First-principles data

Task: estimate the r2SCAN+SOC result for Zn$_{4}$LaMg$_{2}$(100) surface (I4/mmm) (6.9 Å film).
Answer: work function 4.09 eV

Q: What does DFT-HSE06 give for Ga$_{10}$PdLa$_{2}$(101) surface (I4/mmm) (8.6 Å film)?
A: The work function is 4.11 eV.

Task: estimate the r2SCAN+D3(BJ) result for Ag$_{8}$Y(110) surface (I4/mmm) (6.2 Å film).
Answer: work function 4.23 eV

Q: What does DFT-PBEsol give for the (101̄0) facet of Hf₂Ni₄ZnIn (No. 164) (3.6 Å film)?
A: The work function is 3.92 eV.

Task: estimate the DFT-HSE06 result for TaYN$_{2}$(10-10) surface (R-3m) (4.6 Å film).
Answer: work function 3.41 eV

Q: What does BEEF-vdW give for In$_{3}$PtSc$_{4}$(110) surface (P4/mmm) (6.8 Å film)?
A: The work function is 3.99 eV.

Task: estimate the r2SCAN+rVV10 result for a sheet of KOsOBr4 (C2/m) (2 layers).
Answer: work function 6.60 eV

Q: What does DFT-r2SCAN give for a (110) film of MgY2Au (about 8 Å thick, with Pd for the outermost Au)?
A: The work function is 3.48 eV.

Q: What does N12 give for the (101) surface of VWPd4 (P4/mmm) (10.6 Å film)?
A: The work function is 4.24 eV.

Task: estimate the DFT-PBEsol result for Ag$_{3}$LaSb$_{2}$(10-10) surface (P-3m1) (4.0 Å film).
Answer: work function 4.06 eV

Task: estimate the DFT-r2SCAN result for BiIrY(10-10) surface (P-62m) (6.6 Å film).
Answer: work function 3.13 eV

Q: What does rMS-RPBEl give for a (001) film of La3Pt3P2 (about 8 Å thick (on the ordered crystal's own axes))?
A: The work function is 3.62 eV.

Task: estimate the HSE03 result for CuRh$_{3}$(100) surface (I4/mmm) (9.3 Å film).
Answer: work function 5.01 eV

Q: What does DFT-r2SCAN give for ordered W$_{0.8}$Mo$_{0.2}$Si$_{2}$(001) surface (C2/m) (14.8 Å film)?
A: The work function is 5.13 eV.

Task: estimate the DFT-HSE06 result for a film with its surfaces parallel to the (001) planes of PtIr (about 8 Å thick, with Co for the outermost Ir) (remark: doubtful).
Answer: work function 4.64 eV

Task: estimate the DFT-r2SCAN result for L10 NiFe(110) surface (P4/mmm) (8.7 Å film).
Answer: work function 4.60 eV

Task: estimate the DFT-r2SCAN result for Sn$_{2}$Al$_{2}$Ba(100) surface (I4/mmm) (7.0 Å film).
Answer: work function 3.65 eV

Task: estimate the DFT-PBEsol result for CrMo$_{3}$Nb$_{4}$(110) surface (P4/mmm) (6.7 Å film).
Answer: work function 4.67 eV

Task: estimate the DFT-r2SCAN result for a film with its surfaces parallel to the (100) planes of AlPtCa (about 7 Å thick, with Si for the outermost Al).
Answer: work function 4.07 eV

Q: What does DFT-HSE06 give for Cu$_{4}$Pd$_{5}$(101) surface (I4/mmm) (6.7 Å film)?
A: The work function is 4.80 eV.

Task: estimate the DFT-PBEsol result for MoTi$_{3}$N$_{2}$(100) surface (C2/m) (4.2 Å film).
Answer: work function 3.28 eV

Task: estimate the TM result for CuAg$_{2}$Mg(100) surface (I4/mmm) (6.0 Å film).
Answer: work function 4.19 eV

Task: estimate the DFT-PBEsol result for Ga$_{3}$Mn(100) surface (P4$_{2}$/mnm) (9.2 Å film) (remark: doubtful).
Answer: work function 4.19 eV

Q: What does DFT-PBEsol give for Nb$_{8}$Ta(100) surface (I4/mmm) (4.9 Å film)?
A: The work function is 3.71 eV.

Q: What does DFT (LDA) give for V$_{4}$GeSiN$_{2}$(11-20) surface (P-6m2) (7.3 Å film)?
A: The work function is 4.45 eV.

Task: estimate the DFT-HSE06 result for CuPdLa$_{2}$Ge$_{2}$(11-20) surface (P-6m2) (4.3 Å film).
Answer: work function 3.87 eV

Task: estimate the WC result for Nb$_{2}$TaSi$_{6}$(001) surface (C222) (6.6 Å film).
Answer: work function 3.99 eV

Task: estimate the DFT-HSE06 result for Au$_{4}$PtSc$_{5}$(101) surface (P4/mmm) (6.6 Å film).
Answer: work function 3.34 eV

Task: estimate the HISS result for CuMg$_{2}$Ca$_{2}$(11-20) surface (R-3m) (7.8 Å film).
Answer: work function 3.30 eV

Task: estimate the r2SCAN+D3(BJ) result for the (010) surface of SnGe3 (Imm2) (20.5 Å film, hydrogen-capped).
Answer: work function 4.26 eV

In experiments on TaS2 (P-3m1), the work function is 5.2 eV.
Q: What does rVV10 give for a freestanding sheet of 4Hb-tantalum(IV) sulfide (P6$_{3}$/mmc) (2 layers) (remark: doubtful)?
A: The work function is 6.04 eV.

Q: What does DFT-PBEsol give for VNbSb$_{4}$(010) surface (Cm) (7.2 Å film)?
A: The work function is 4.46 eV.